## beta-GaSe (P63/mmc), sheet, 2 layers
DFT-r2SCAN results
ionization potential: 5.77 eV
experiment: GaSe (phase not stated): ionisation energy = 5.4 eV

## cubic KBH₄ (No. 216), (110) slab, 11.9 Å thick
DFT-r2SCAN results
ionization potential: 6.75 eV

## In₂SeS (No. 6), 2D slab, 2-layer slab
r2SCAN+D3(BJ) results
ionization potential: 6.11 eV

## MgCdO₂ (No. 123), (110) slab, 11.5 Å thick
DFT-PBE results
ionization potential: 4.19 eV

## CdHgS₂ (No. 29), (100) slab, 10.8 Å thick
DFT-PBE results
ionization potential: 5.79 eV

## 1T-HfSe2 (P-3m1), sheet, 4 layers
rev-vdW-DF2 results
ionization potential: 5.62 eV

## In₅GaTe₅Se, 2D slab
PBE0@PBE results
ionization potential: 6.19 eV

## BiSb₃Se₃Te₃ (No. 8), 2D slab, 2-layer slab
PBE+D3(BJ) results
remark: doubtful
ionization potential: 5.24 eV

## cuprite (Cu₂O), (111) slab, 10.0 Å thick
DFT-PBE results
ionization potential: 4.83 eV
experiment: ionisation energy = 5.78 eV ((111) face, 90 K, 6 eV laser photoemission)

## PbHgS₂ (No. 160), (112̄0) slab, 8.2 Å thick
DFT-PBEsol results
ionization potential: 5.28 eV

## lautite (CuAsS), (010) slab, 5.6 Å thick
PBE+D3(BJ) results
ionization potential: 4.94 eV

## hexagonal ZnS, (112̄0) slab, 7.7 Å thick
HSE06@PBE results
ionization potential: 7.05 eV
experiment: ZnS (phase not stated): ionisation energy = 7.5 eV

## rocksalt ZnO, (001) slab, 10.8 Å thick
PBEsol+D3 results
ionization potential: 4.84 eV
experiment: ZnO (P63mc): ionisation energy = 7.3 eV (n-type, depends on adsorbed gases)

## wurtzite GaN (No. 186), (101̄0) slab, 8.4 Å thick
HSE06@PBE results
ionization potential: 6.52 eV
experiment: GaN (P63mc): ionisation energy = 7.5 eV (p-type; sum of electron affinity and band gap)

## Bi₄Sb₄Se₇STe₄, 2D slab
WC results
remark: doubtful
ionization potential: 5.71 eV

## Ge₂SeTe (No. 11), 2D slab, 2-layer slab
r2SCAN+rVV10 results
remark: doubtful: the cells may differ in a second way, such as a distortion that only some of them made, so their differences needn't come from the stated change
ionization potential: 4.34 eV

## orthorhombic SnSe (No. 62), 2D slab, 3-layer slab
DFT-r2SCAN results
ionization potential: 4.54 eV
experiment: SnSe (orthorhombic (GeS-type, Pnma)): ionisation energy = 4.92 eV ((100) face, XPS secondary cut-off)

## HfZrO₄ (No. 14), (001) slab, 8.0 Å thick
DFT-PBE results
ionization potential: 6.32 eV

## Al₄AsSb₃ (No. 8), (010) slab, 8.6 Å thick
HSE03 results
ionization potential: 5.30 eV

## LaTaO₄ (No. 13), (010) slab, 11.3 Å thick
DFT-r2SCAN results
ionization potential: 7.03 eV

## GeSb₂Se₂Te₂ (No. 160), 2D slab, 1 monolayer
rev-vdW-DF2 results
remark: doubtful
ionization potential: 5.95 eV

## In₃PAsSb, (100)-oriented slab, ~9 Å thick ({100} of the parent tetragonal lattice)
revPBE results
ionization potential: 4.61 eV

## ZrO₂ (No. 137), (100) slab, 5.4 Å thick
HSE06@PBE results
ionization potential: 6.12 eV

## CuPt-ordered GaAlAs₂ (No. 160), (112̄0) slab, 8.0 Å thick
revPBE results
ionization potential: 5.10 eV

## zinc-blende SnC (F-43m), (110) surface, 8.9 Å film, hydrogen-capped
DFT (LDA) results
ionization potential: 4.67 eV

## Ga2AlAsSb2 (P3m1), (11-20) surface, 8.6 Å film
DFT-PBE results
ionization potential: 4.79 eV

## Sn3Si (P3m1), (11-20) surface, 6.6 Å film, hydrogen-capped
DFT-PBEsol results
ionization potential: 4.99 eV

## CuPt-ordered InGaP₂ (No. 160), (112̄0) slab, 8.1 Å thick
DFT-PBE results
ionization potential: 5.31 eV

## BiSbTe3, sheet
revPBE+D3(BJ) results
ionization potential: 5.12 eV

## Bi₃SbSe₃Te₃, 2D slab
DFT-PBEsol results
remark: doubtful
ionization potential: 5.72 eV

## SnO2 (P3121), (10-10) surface, 10.6 Å film
DFT-r2SCAN results
ionization potential: 8.04 eV
experiment: SnO2 (P42/mnm): ionisation energy = 7.9 eV

## AgCuS (No. 63), (100) slab, 5.9 Å thick
DFT-PBEsol results
ionization potential: 5.45 eV